{"formula": "4H-ZnS", "case": "+2% uniaxial strain along [0001], other dimensions held", "xc": "PBEsol", "total energy per atom referenced to zero strain [meV/atom]": 3.124, "longitudinal stress in uniaxial tension (+) or compression (−) [GPa]": 2.827}
{"formula": "C4H10N2O4", "sg": "Pccn, #56", "case": "+1% biaxial strain in the (010) plane", "xc": "r²SCAN+D3(BJ)", "a [Å]": 7.701, "cell length b [Å]": 8.473, "unit cell dimension c [Å]": 10.33, "ρ_calc [g cm⁻³]": 1.480, "avg. NN distance r_NN [Å]": 1.119, "d_min(O–first shell) [Å]": 1.247, "observed": "C4H10N2O4 (Pccn): a = 7.782, b = 8.642, c = 10.23 Å (293 K, diffraction, on the paper's own axes)"}
{"formula": "Ta5Ru", "sg": "C2/m, #12", "case": "-1.5% biaxial strain in the (001) plane", "xc": "BEEF-vdW", "N(E) within ~0.2 eV of E_F [states/eV per atom]": 0.730}
{"formula": "Mg2NaAlSe4", "sg": "I-42m, #121", "xc": "PBEsol", "remark": "doubtful", "harmonic average of the effective mass of holes over crystal directions [m₀]": 0.529}
{"formula": "TiMo3", "sg": "Immm, #71", "xc": "EAM (force field)", "V/N [Å³/atom]": 16.0}
{"formula": "YScAl4", "sg": "Pmma", "xc": "r2SCAN", "N(E) within ~0.4 eV of E_F [states/eV per atom]": 0.510}
{"formula": "ZrTiTe4", "sg": "P2/m, #10", "case": "-1% uniaxial strain along [001]", "xc": "rev-vdW-DF2", "total energy per atom referenced to zero strain [meV/atom]": 0.677, "longitudinal stress in uniaxial tension (+) or compression (−) [GPa]": -0.740}
{"formula": "NbCu3Al", "sg": "Cmcm, #63", "xc": "optB88-vdW", "remark": "doubtful: it includes the strain energy of another functional's geometry", "E_form [eV/atom]": -0.06}
{"formula": "Fe4PtPdNi2", "sg": "Cmmm, #65", "xc": "HSE06", "computed band gap [eV]": 0.00}
{"formula": "Na3CaYS4", "sg": "P-43m", "xc": "r2SCAN", "remark": "doubtful: it includes the strain energy of another functional's geometry", "E_form [eV/atom]": -1.59}
{"formula": "MnFe2Co3", "sg": "C2/m", "xc": "PBEsol", "magnetic moment [μ_B/atom]": 2.10}
{"formula": "NpSn3", "sg": "P4/mmm, #123", "xc": "BEEF-vdW", "N(E) within ~0.4 eV of E_F [states/eV per atom]": 1.543, "maximum site-projected spin moment [μB]": 4.026, "observed": "NpSn3 (AuCu3 type, Pm-3m): ordered moment 0.29 μB (for Np, from Mössbauer effect, not neutrons)"}
{"formula": "Ca2CdO3", "sg": "P-3m1, #164", "case": "on the lattice of Ca2MgO3", "xc": "r2SCAN", "incompressibility [GPa]": 194}
{"formula": "CaAu2Sn7", "sg": "I4/mmm", "xc": "r2SCAN", "E_form [eV/atom]": -0.10}
{"formula": "inverse Heusler Fe2CoSi", "sg": "F-43m", "xc": "vdW-DF2", "computed band gap [eV]": 0.00}
{"formula": "C10H24N2NiO6", "sg": "C2, #5", "case": "at 4 GPa", "xc": "HISS", "computed band gap [eV]": 6.52}
{"formula": "Mg2ZnO3", "sg": "I4/mmm", "case": "+1% biaxial strain in the (100) plane", "xc": "rigid-ion Morse (force field)", "total energy per atom referenced to zero strain [meV/atom]": 2.003, "⟨σ_∥⟩ (tension positive) [GPa]": 3.402}
{"formula": "Zr2VNi4Si4", "sg": "Imm2, #44", "xc": "WC", "N(E) within ~0.4 eV of E_F [states/eV per atom]": 0.604, "spin polarisation in the vicinity of the Fermi level [%]": 13.49, "maximum site-projected spin moment [μB]": 0.802}
{"formula": "In3GaTe2Se2", "sg": "R3m", "case": "+2.4% biaxial strain in the (0001) plane", "xc": "PET-OMat-S+D3(BJ) (machine-learned potential)", "total energy per atom referenced to zero strain [meV/atom]": 7.375, "⟨σ_∥⟩ (tension positive) [GPa]": 1.516}
{"formula": "K2MgCl2I2", "sg": "I4/mmm, #139", "xc": "HSE06", "computed E_g (direct) [eV]": 4.715, "median optical transition energy [eV]": 9.225}
{"formula": "Fe5Pt4Pd", "sg": "Pmmm, #47", "case": "at 8 GPa", "xc": "r2SCAN", "computed band gap [eV]": 0.00}
{"formula": "GeH3Cl", "sg": "Cmc2_1, #36", "xc": "r²SCAN+D3(BJ)", "computed band gap [eV]": 5.18}
{"formula": "La4ScSbSe2", "sg": "P2/m, #10", "xc": "PBEsol", "incompressibility [GPa]": 53}
{"formula": "CO2", "sg": "P4_2/mnm, #136", "xc": "PBEsol+D3(BJ)", "median optical transition energy [eV]": 9.147}
{"formula": "Sc2FeAl4Ga2", "sg": "I4/mmm", "xc": "SevenNet-l3i5 (machine-learned potential)", "V/N [Å³/atom]": 17.2}
{"formula": "TiNiAgAl", "sg": "F-43m, #216", "xc": "PBEsol+DMFT", "computed band gap [eV]": 0.00}
{"formula": "3R-TaSe2", "sg": "R3m, #160", "case": "at 2 GPa", "xc": "r²SCAN+D3(BJ)", "relative change in volume ΔV/V_0 [%]": -4.153}
{"formula": "ScTiCu4Ga2", "sg": "P4/mmm, #123", "xc": "PBEsol", "a [Å]": 4.426, "unit cell dimension c [Å]": 5.839, "ρ_calc [g cm⁻³]": 7.062, "avg. NN distance r_NN [Å]": 2.639}
{"formula": "AsSbSeTe2", "sg": "C2, #5", "case": "at 2 GPa", "xc": "PBEsol", "V/N [Å³/atom]": 26.3}
{"formula": "InAl4As4Sb", "sg": "R3m", "case": "-1% biaxial strain in the (0001) plane", "xc": "PBEsol", "CBM effective mass [m₀]": 0.08}
{"formula": "Ca4NiS6", "sg": "R-3c", "xc": "PBEsol", "lowest zone-center optical phonon frequency (negative if imaginary) [1/cm]": 42.94}
{"formula": "PbCdSn2S4", "sg": "P2/m, #10", "xc": "PET-OMAD-S (machine-learned potential)", "remark": "without LO-TO splitting", "top zone-centre optical mode [1/cm]": 232}